PdTe2 (palladium ditelluride) (P63/mmc); vdW-DF-cx (remark: doubtful: it includes the strain energy of another functional's geometry); heat of formation: -0.09 eV atom⁻¹; vs measured: PdTe2 (P-3m1): formation enthalpy = -75.75 kJ/mol (298.15 K, solution calorimetry)
Pb2ZnN2 (I4/mmm); PBE (remark: doubtful: it includes the strain energy of another functional's geometry); heat of formation: 0.59 eV atom⁻¹
ordered Hf0.5Zr0.5SiO4 (P1); rSCAN (remark: doubtful: it includes the strain energy of another functional's geometry); heat of formation: -3.29 eV atom⁻¹
TaTiSiGe (Pm); SevenNet-0 (machine-learned potential); heat of formation: -0.57 eV atom⁻¹
Ca2InGe (Fmmm); PBE; heat of formation: -0.51 eV atom⁻¹
Fe3Al3Te4O4 (R3m); PBE; heat of formation: -0.64 eV atom⁻¹
ordered Ga0.5Al0.5As (Pmn21); PBE; heat of formation: -0.42 eV atom⁻¹
Ni2In3 (P-3m1); PBE; heat of formation: -0.16 eV atom⁻¹; vs measured: formation enthalpy = -103.6 kJ/mol (298.15 K, experimental value quoted from Schmid)